Cs2Cu3ZrF12 (P21/m): calculated and measured properties

Volume. Calculations give 15.77 Å³/atom with DFT-r2SCAN and 15.74 Å³/atom with r2SCAN+U. Measurements give 16.13 Å³/atom (125 K, diffraction).